LiBa3Zr5Nb3O21 (space group Cmc21)
functional: r²SCAN
density: 5.31 g/cm^3
energy above the lowest-energy combination of other phases: 49 meV/atom
cohesive energy: 6.84 eV/atom

spinel manganese ferrite(311) surface (space group #227)
functional: r2SCAN+U
surface energy per unit area: 1.4 J/m2

Sc₄AsTe₃ (space group #164), spin-orbit: if heavy
functional: Ziman's formula (on r2SCAN's electron-phonon coupling, with PBEsol's spin-orbit correction)
temperature coefficient of the phonon-limited resistivity at 300 K (r2SCAN, with any spin-orbit correction): 0.364 % per K

Sr₂RhGa (space group #160)
functional: anisotropic Eliashberg theory in r2SCAN
r2SCAN superconducting critical temperature from the anisotropic Eliashberg equations with any spin–orbit coupling (SOC) correction applied: 0.0 K

MnGa₂(210) surface (space group #123)
functional: r²SCAN
remark: perhaps lowered by a distortion
surface energy per unit area: 1.1 J/m2

Sr₂Ga₃Al (space group #187)
functional: r²SCAN
root mean square Fermi velocity: 5.63 10⁵ m/s

iron oxyfluoride (space group #84)
functional: HSE
birefringence at 193 nm from the HSE06 band structure: 0.004
n(193 nm, HSE06): 1.79

rubidium ditungstate (space group #14)
functional: r²SCAN
modulus of rigidity: 33 GPa
Young's modulus of elasticity: 82 GPa

barium indate (space group #61)
functional: r²SCAN
computed band gap: 2.4 eV
measured: Ba2In2O5 (Ima2): optical gap = 2.94 eV (at an unstated temperature, by diffuse reflectance spectroscopy, on a polycrystal)

keatite (silica)
functional: r2SCAN with the gap of HSE06, with independent particles
largest principal refractive index in the long-wavelength limit: 1.49
single-oscillator energy E0: 15.2 eV

NaCl-type strontium oxide
functional: r²SCAN
phonon thermal conductivity κph in the direction where it is highest, from the Boltzmann equation with r2SCAN at 300 K: 13.41 W/mK

Sr14Nb6O29 (space group P1)
functional: HSE
mean atomic volume: 16 Å³ per atom

Pu2Si3 (space group Cmcm)
functional: r²SCAN
maximum magnetic moment on an individual atom: 5.06 μ_B
spontaneous magnetization: 0.00 T
abs((N_↑ − N_↓)/(N_↑ + N_↓)) at EF: 0.00 %
lowest energy among non-FM spin configurations, referenced to FM: -96 meV per magnetic atom

GdAgTe₂ (space group #113)
functional: derived from displacements and Berry phases for the dielectric response (r2SCAN)
ω_min of the polar optical modes: 40 cm⁻¹

GaNbI₈(111) surface (space group #63)
functional: r2SCAN+U
surface energy per unit area: 0.0 J/m2

bismuth oxytelluride(112) surface (space group #139)
functional: r2SCAN+rVV10
surface energy per unit area: 0.6 J/m2